When ringwoodite (Mg₂O₄Si) is calculated with GGA-PBEsol, the length of lattice vector a is 8.077 angstrom. Experimentally, it has a = 8.065 Å (γ, spinel type (ringwoodite), single crystal). We ran GGA-PBEsol on silver substituting for manganese in B₂Mn (P6/mmm) (site fraction 1/8) and found that its length of lattice vector a is 3.001 angstrom, its length of lattice vector c is 2.999 angstrom, its average nearest-neighbor distance at the 12-coordinate dopant site is 2.354 angstrom and its volumetric strain based on volume per atom is 5.050 %. When CrB-type SrSi (Cmcm) is calculated with GGA-PBE, the length of lattice vector a is 4.816 angstrom, the lattice constant b is 11.40 angstrom, the length of lattice vector c is 4.048 angstrom, the volumetric mass density is 3.459 g/cc, the mean distance to the closest neighbouring atom is 2.877 angstrom and the minimum nearest-neighbour distance is 2.493 angstrom. Experimentally, it has a = 4.83, b = 11.33, c = 4.04 Å (diffraction, on the paper's own axes) and a density of 3.49 g/cm³ (X-ray). When arsenic substituting for phosphorus in orthorhombic PRuZr (dopant: As, 25%) is calculated with r²SCAN, the length of lattice vector a is 6.482 angstrom, the lattice constant b is 3.912 angstrom, the length of lattice vector c is 7.371 angstrom, the average nearest-neighbor distance at the 9-coordinate dopant site is 2.671 angstrom and the volumetric strain based on volume per atom is 2.047 %. We ran r2SCAN+D3(BJ) on Sb₂Se₂Te (R3m) and found that its length of lattice vector a is 4.111 angstrom and its length of lattice vector c is 29.53 angstrom. As measured, it has a = 4.112, c = 29.495 Å (diffraction). When a slab cut parallel to the (010) plane of FeSb₂ (ca. 10 Å thick) is calculated with GGA-PBE, the length of lattice vector a is 3.319 angstrom, the lattice constant b is 5.745 angstrom, the mean distance to the closest neighbouring atom is 2.563 angstrom and the vertical distance between the top and bottom atoms is 8.585 angstrom. We ran r²SCAN on fluorine substituting for oxygen (site 5 of 8) in MoNbO₈V (Cm) (dopant: F, 12.5%) (remark: doubtful: two programs disagree under PBEsol) and found that its length of lattice vector a is 20.20 angstrom, its lattice constant b is 3.795 angstrom and its length of lattice vector c is 3.925 angstrom. We ran r²SCAN on Cu2ZnSnS4 (I-4) and found that its length of lattice vector a is 5.415 angstrom and its length of lattice vector c is 10.82 angstrom. When Cu2ZnSnS4 (I-4) is measured, a = 5.455, c = 10.88 Å (single crystal, X-ray diffraction). When germanium substituting for vanadium in GdO₄V (I4₁/amd) (dopant: Ge, 16.7%) is calculated with GGA-PBE, the length of lattice vector a is 7.276 angstrom, the length of lattice vector c is 6.403 angstrom, the average nearest-neighbor distance at the 4-coordinate dopant site is 1.773 angstrom and the volumetric strain based on volume per atom is 0.304 %. When indium substituting for silicon (4-fold site) in ordered Ge₁.₅Si₁.₅N₄ (Imm2) (site fraction 1/6) is calculated with GGA-PBE, the length of lattice vector a is 5.747 angstrom, the lattice constant b is 5.802 angstrom, the length of lattice vector c is 8.222 angstrom, the average nearest-neighbor distance at the 4-coordinate dopant site is 2.082 angstrom and the volumetric strain based on volume per atom is 5.145 %. When platinum substituting for ruthenium in Al₂CoRu (I4/mmm) (dopant: Pt, 25%) is calculated with GGA-PBEsol, the length of lattice vector a is 4.123 angstrom, the length of lattice vector c is 11.66 angstrom, the average nearest-neighbor distance at the 8-coordinate dopant site is 2.573 angstrom and the volumetric strain based on volume per atom is 0.797 %. We ran GGA-PBEsol on La₂Sb (I4/mmm) and found that its length of lattice vector a is 4.579 angstrom, its length of lattice vector c is 18.00 angstrom, its volumetric mass density is 7.030 g/cc, its mean distance to the closest neighbouring atom is 3.278 angstrom and its minimum nearest-neighbour distance is 3.238 angstrom. As measured, it has a = 4.626, c = 18.06 Å (powder, 298 K, X-ray diffraction) and a density of 6.87 g/cm³ (298 K, X-ray density). When silicon substituting for germanium in α-PbO2-type GeO₂ (Pbcn) (site fraction 1/8) is calculated with GGA-PBEsol, the length of lattice vector a is 4.289 angstrom, the lattice constant b is 5.302 angstrom, the length of lattice vector c is 4.750 angstrom, the average nearest-neighbor distance at the 6-coordinate dopant site is 1.812 angstrom and the volumetric strain based on volume per atom is -2.178 %. When nitrogen substituting for carbon in CMoSiW (Pmm2) (+0.5% biaxial strain in the (100) plane (indexed on the ordered cell), 25% N doping) is calculated with GGA-PBE, the length of lattice vector a is 2.922 angstrom, the lattice constant b is 3.075 angstrom, the length of lattice vector c is 5.801 angstrom, the average nearest-neighbor distance at the 6-coordinate dopant site is 2.235 angstrom and the volumetric strain based on volume per atom is -0.393 %. We ran r²SCAN on antimony substituting for tellurium (site 3 of 5) in BeCd₂Mg₂Te₅ (Cm) (site fraction 1/15) and found that its length of lattice vector a is 7.712 angstrom, its lattice constant b is 4.455 angstrom, its length of lattice vector c is 18.84 angstrom, its average nearest-neighbor distance at the 4-coordinate dopant site is 2.750 angstrom and its volumetric strain based on volume per atom is -0.140 %. We ran GGA-PBEsol on KMo₃Te₃ (P6₃/m) and found that its length of lattice vector a is 9.595 angstrom, its length of lattice vector c is 4.562 angstrom, its volumetric mass density is 6.481 g/cc, its mean distance to the closest neighbouring atom is 2.843 angstrom and its minimum nearest-neighbour distance is 2.626 angstrom. Measurements on it find a = 9.6, c = 4.6 Å. When NbSi₄Ti (Pmma) is calculated with GGA-PBEsol, the length of lattice vector a is 3.568 angstrom, the lattice constant b is 3.520 angstrom, the length of lattice vector c is 13.66 angstrom, the volumetric mass density is 4.900 g/cc, the mean distance to the closest neighbouring atom is 2.499 angstrom and the minimum nearest-neighbour distance is 2.400 angstrom. When chlorine substituting for selenium (site 1 of 3) in MoS₅Se₃W₃ (P3m1) (site fraction 1/9) is calculated with PBE+D3(BJ), the length of lattice vector a is 3.187 angstrom, the length of lattice vector c is 24.73 angstrom, the average nearest-neighbor distance at the 3-coordinate dopant site is 2.504 angstrom and the volumetric strain based on volume per atom is -0.653 %. When PbSiGeSn (Pmm2) is calculated with GGA-PBEsol, the length of lattice vector a is 4.342 angstrom, the lattice constant b is 4.334 angstrom, the length of lattice vector c is 6.160 angstrom, the volumetric mass density is 6.110 g/cc, the mean distance to the closest neighbouring atom is 2.639 angstrom and the mean separation ⟨d⟩ between silicon and its 4 closest neighbors is 2.644 angstrom. When tellurium substituting for sulfur in FeLi₂P₂S₆ (P312) (dopant: Te, 5.56%) is calculated with GGA-PBEsol, the length of lattice vector a is 5.975 angstrom, the length of lattice vector c is 6.542 angstrom, the average nearest-neighbor distance at the doped site is 2.419 angstrom and the volumetric strain based on volume per atom is 2.996 %. We ran GGA-PBE on AsGa₆P₅ (C2) and found that its length of lattice vector a is 12.39 angstrom, its lattice constant b is 5.539 angstrom, its length of lattice vector c is 7.845 angstrom, its volumetric mass density is 4.213 g/cc, its mean distance to the closest neighbouring atom is 2.390 angstrom and its interaxial angle β in the conventional cell is 108.4 °. When S substituting for P (3-fold site) in MoNiP (P-62m) (1 in 9) is calculated with GGA-PBE, the length of lattice vector a is 5.859 angstrom, the length of lattice vector c is 3.743 angstrom, the average nearest-neighbor distance at the 3-coordinate dopant site is 2.238 angstrom and the volumetric strain based on volume per atom is -0.017 %. When indium substituting for tin in 4H-Se₂Sn ((0001)-oriented, in-plane biaxial strain of -3%, 1 of 8 sites doped) is calculated with PBE+D3(BJ), the length of lattice vector a is 3.724 angstrom, the length of lattice vector c is 12.32 angstrom, the average nearest-neighbor distance at the 6-coordinate dopant site is 2.731 angstrom and the volumetric strain based on volume per atom is -0.098 %. When Re substituting for W in W2B (I4/mcm) (under -2% of biaxial strain in the (001) plane, 25% Re) is calculated with GGA-PBE, the length of lattice vector a is 5.470 angstrom, the length of lattice vector c is 4.822 angstrom, the average nearest-neighbor distance at the 15-coordinate dopant site is 2.744 angstrom and the volumetric strain based on volume per atom is -1.221 %. When GeIn₂O₆Zn (R-3) is calculated with GGA-PBE, the length of lattice vector a is 5.421 angstrom and the length of lattice vector c is 13.70 angstrom. When magnesium substituting for lithium in Li₂NO₆P (R32) (site fraction 1/8) is calculated with GGA-PBE, the length of lattice vector a is 4.918 angstrom, the length of lattice vector c is 15.62 angstrom, the average nearest-neighbor distance at the 6-coordinate dopant site is 2.128 angstrom and the volumetric strain based on volume per atom is -1.038 %. When ordered Sn₀.₅Si₀.₅C (P6₃mc) is calculated with GGA-PBE, the length of lattice vector a is 3.342 angstrom, the length of lattice vector c is 11.04 angstrom, the volumetric mass density is 5.311 g/cc, the mean distance to the closest neighbouring atom is 1.966 angstrom and the minimum nearest-neighbour distance is 1.868 angstrom. When Ga substituting for Si (site 1 of 2) in Ge3Si2C (P3m1) (1 in 8) is calculated with GGA-PBE, the length of lattice vector a is 3.741 angstrom, the length of lattice vector c is 9.339 angstrom and the volumetric strain based on volume per atom is 0.457 %. When BiSbTe₃ (C2/m) is calculated with r²SCAN, the length of lattice vector a is 19.18 angstrom, the lattice constant b is 4.365 angstrom, the length of lattice vector c is 8.476 angstrom, the volumetric mass density is 6.730 g/cc, the mean distance to the closest neighbouring atom is 2.934 angstrom and the interaxial angle β in the conventional cell is 97.07 °. When phosphorus substituting for selenium (3-fold site) in ordered Sb₂Se₁.₅Te₁.₅ (P-1) (site fraction 1/9) is calculated with PBE+D3(BJ), the length of lattice vector a is 4.123 angstrom, the lattice constant b is 7.120 angstrom, the length of lattice vector c is 10.00 angstrom, the average nearest-neighbor distance at the 3-coordinate dopant site is 2.643 angstrom and the volumetric strain based on volume per atom is -1.294 %. When FeCoPt (P3m1) is calculated with GGA-PBEsol, the length of lattice vector a is 2.650 angstrom, the length of lattice vector c is 6.206 angstrom, the volumetric mass density is 13.63 g/cc, the mean distance to the closest neighbouring atom is 2.491 angstrom and the minimum nearest-neighbour distance is 2.412 angstrom. We ran GGA-PBEsol on WP2 (Cmc21) and found that its length of lattice vector a is 3.151 angstrom, its lattice constant b is 11.14 angstrom, its length of lattice vector c is 4.960 angstrom, its volumetric mass density is 9.372 g/cc, its mean distance to the closest neighbouring atom is 2.268 angstrom and its minimum nearest-neighbour distance is 2.164 angstrom. When WP2 (Cmc21) is measured, a = 3.168, b = 11.165, c = 4.975 Å (295 K, X-ray diffraction, on the paper's own axes) and the density is 9.17 g/cm³ (MoP2 type).